AgCuGa2 (space group I-4m2); PET-OMat-S (machine-learned potential) (remark: without LO-TO splitting); highest-frequency Γ mode without LO–TO splitting 170 cm⁻¹
ordered Ga₀.₅Al₀.₅N (space group #166), +0.75% strain applied along the [0001] axis; r²SCAN; volume per atom 8.9 A^3/atom
HgPSb (space group #8); vdW-DF3-opt2; calculated bandgap energy 0.00 eV
In₂Pd (space group #123); SevenNet-l3i5 (machine-learned potential); lowest zone-centre optic mode frequency (negative when imaginary) 54.05 cm⁻¹
MgRu2Al3 (space group P4/mmm); PET-OMAD-S (machine-learned potential); bulk modulus 130 GPa
bromine trifluoride (space group #36); HSE06+D3(BJ); calculated bandgap energy 4.29 eV
GeLaOPd (space group #129); AM05 (remark: doubtful: it includes the strain energy of another functional's geometry); formation energy -1.50 eV per atom
layered hexagonal MgMoN₂, pressurized to 6 GPa; LDA; volume per atom 9.1 A^3/atom; vs experiment: MgMoN2 (P63/mmc) at ambient pressure: volume 9.68 Å³/atom (298 K, diffraction)